Ta4Si3Ge in No. 47 (at 10 GPa) was studied in LAK, where its computed band gap equals 0.00 eV.
FeNiCdPb in No. 99 was studied in WC, where its DOS near EF (about ±0.2 eV) equals 0.854 states/eV per atom, its average Fermi velocity equals 2.820 10⁵ m/s, its spin polarization P close to the Fermi level equals -57.73 % and its largest on-site spin moment equals 2.600 Bohr magnetons.
Within PBEsol, SnSi2O6 in C2 (remark: without LO-TO splitting) is found to have a top zone-centre optical mode of 1060 cm-1.
Within PET-OMat-S (machine-learned potential), AuPd2Ge in No. 225 is found to have a cell volume per atom of 16.3 Å³/atom.
GeSi6C6Sn in R3m was studied in PBE, where its DOS near EF (about ±0.4 eV) equals 0.127 states/eV per atom.
Zr2Ga3Al3 in I-4m2 was studied in r2SCAN, where its DOS near EF (about ±0.2 eV) equals 0.238 states/eV per atom.
La2TaNbO8 in No. 3 was studied in AM05, where its computed smallest valence-to-conduction band gap at the same k-point equals 3.645 eV.
Within r2SCAN, Ta3Mo3N4 in No. 99 (ε = +1% along [110], all other strain components zero) (remark: without LO-TO splitting) is found to have a top zone-centre optical mode of 610 cm-1.
Within LDA, CdI2-type cobalt dioxide is found to have a magnetization M of 0.21 μB/atom.
Pb4MgSnTe6 in No. 164 was studied in MACE-MPA-0 (machine-learned potential), where its min. optical phonon freq. at Γ (imag. as negative) equals 24.50 cm-1.
B2 AgZn (-1.5% (001) biaxial strain) was studied in PBEsol (remark: doubtful), where its strain energy per atom equals 2.034 meV per atom.
InAl3N4 in No. 156 was studied in revPBE+D3(BJ), where its me* equals 0.27 m_e.
Cd3Hg2S4Se in No. 160 was studied in PBE, where its cell volume per atom equals 27.2 Å³/atom.
Ta2NbAsO10 in No. 6 (at 20 GPa) was studied in MACE-MPA-0 (machine-learned potential), where its cell volume per atom equals 12.5 Å³/atom.
Hf3Si3N8 in No. 6 was studied in PET-OMat-S (machine-learned potential), where its formation energy equals -1.22 eV atom⁻¹.
Within PBE, CdMnTe2 in No. 65 (-1% (100) biaxial strain) is found to have a magnetization M of 0.00 μB/atom.
CaMgHfGe2 in Cmmm (-2% biaxial strain in the (001) plane) was studied in PBE, where its computed band gap equals 0.00 eV.
Within PBE, Zn2SSe in No. 115 (+0.8% (110) biaxial strain) is found to have an a-axis lattice constant of 3.946 Å, a lattice parameter c of 5.626 Å, a density ρ of 4.584 g/cm³, a mean nearest-neighbor separation of 2.403 Å, a shortest Zn–X distance (X in the first shell) of 2.382 Å and a longest Zn–neighbour distance in the first coordination sphere of 2.466 Å.
AgRu3Si2 in No. 191 was studied in SevenNet-l3i5 (machine-learned potential), where its cell volume per atom equals 15.9 Å³/atom.
Within SevenNet-0 (machine-learned potential), Mg4SSeTe2 in No. 6 is found to have a cell volume per atom of 29.4 Å³/atom.
Cs2Zn2Cl3Br3 in No. 187 (+2.4% (10-10) biaxial strain) was studied in PBE, where its cell volume per atom equals 33.1 Å³/atom.
Sr2HfZrO6 in No. 87 was studied in PBE0@PBE, where its computed smallest valence-to-conduction band gap at the same k-point equals 6.442 eV.
RbFeSn3O8 in No. 8 was studied in PBE+U, where its largest on-site spin moment equals 4.300 Bohr magnetons.
Within revPBE, VW in No. 65 (+1% (001) biaxial strain) is found to have an electronic DOS g(EF) of 0.988 states/eV per atom, an average Fermi velocity of 4.586 10⁵ m/s, a strain energy per atom of 3.170 meV per atom and a mean in-plane stress σ∥ (positive = tensile) of 3.489 GPa.
Sn4SSe3 in No. 6 was studied in r2SCAN+rVV10 (remark: doubtful: the k-mesh, or the interpolation on it, may be too coarse), where its cell volume per atom equals 26.3 Å³/atom.
Within r2SCAN, an isolated sheet of ScTeCl (uniaxial ΔL/L0 = +3.6% along the in-plane direction orthogonal to a shortest lattice vector) is found to have a computed band gap of 2.39 eV.
In the lab, Ti (P63/mmc) shows a bulk modulus of 105.1 GPa (isothermal). Within PBE, α-Ti in P63/mmc is found to have a bulk modulus K of 112 GPa.
When SnO2 (P42/mnm) at ambient pressure is measured, the volume is 11.91 Å³/atom (diffraction). Within PET-OMAD-S (machine-learned potential), SnO2 in P6222 (at 6 GPa) is found to have a cell volume per atom of 18.6 Å³/atom.
Sn2GeSiO8 in C2 was studied in MACE-MPA-0+D3(BJ) (machine-learned potential), where its cell volume per atom equals 16.2 Å³/atom.
In6P2As3Sb in No. 156 was studied in PET-OMat-S (machine-learned potential), where its formation energy equals -0.01 eV atom⁻¹.
Within PBE, ScInN2 in No. 8 is found to have an average Sc-site bond length (4 nearest neighbors) of 2.117 Å.
Within SevenNet-l3i5 (machine-learned potential), thallium bismuth selenide (TlBiSe2) in No. 166 (-1% (0001) biaxial strain) is found to have a cell volume per atom of 30.5 Å³/atom.